First-principles data

Calculations on monazite samarium(III) phosphate with r2SCAN yield a shear modulus of 65 GPa and an E-modulus of 168 GPa. When it is measured, the shear modulus is 62 GPa (polycrystal) and the Young's modulus is 160 GPa (polycrystal).

With r2SCAN, we obtain for SnRbIO₆ [P6₃22, No. 182] a shear modulus of 25 GPa and an E-modulus of 64 GPa.

Calculations on RhCuGa2 [Fm-3m] with r2SCAN yield a shear modulus of 26 GPa and an E-modulus of 73 GPa.

With r2SCAN, we obtain for Nd3HoZr4O14 [R-3m] a shear modulus of 95 GPa and an E-modulus of 242 GPa.

Calculations on PbCa₁₇Sr₉O₂₇ [R3m, No. 160] with r2SCAN yield a shear modulus of 70 GPa and an E-modulus of 171 GPa.

Calculations on Si₇C [P4̄3m, No. 215] with r2SCAN+rVV10 yield a shear modulus of 81 GPa and an E-modulus of 196 GPa.

With r2SCAN, we obtain for Cu₂PS₄ [I4̄2m, No. 121] a shear modulus of 17 GPa and an E-modulus of 47 GPa.

Calculations on NbSeF₉ [R3, No. 146] with r2SCAN+rVV10 yield a shear modulus of 8 GPa and an E-modulus of 21 GPa.

Calculations on Fe₁₀LuSi₂ [C2/m, No. 12] with r2SCAN yield a shear modulus of 71 GPa and an E-modulus of 181 GPa.

Calculations on Al₃Cu₆Li [P2₁/m, No. 11] with r2SCAN yield a shear modulus of 50 GPa and an E-modulus of 131 GPa.

Calculations on Ho2SiI2 [R-3m] with r2SCAN+rVV10 yield a shear modulus of 18 GPa and an E-modulus of 44 GPa.

With r2SCAN, we obtain for alpha-Zn₂BaP₂ a shear modulus of 42 GPa and an E-modulus of 104 GPa.

Calculations on L12-ordered AgCu₃ with r2SCAN yield a shear modulus of 47 GPa and an E-modulus of 128 GPa.

With r2SCAN, we obtain for V₂TiLi₃O₆ [C2/m, No. 12] a shear modulus of 83 GPa and an E-modulus of 206 GPa.

With r2SCAN+U, we obtain for Mo₈VGa₇O₃₂ [Fmm2, No. 42] a shear modulus of 102 GPa and an E-modulus of 265 GPa.

Calculations on NiGeTeO₆ [P4₂nm, No. 102] with r2SCAN yield a shear modulus of 112 GPa and an E-modulus of 287 GPa.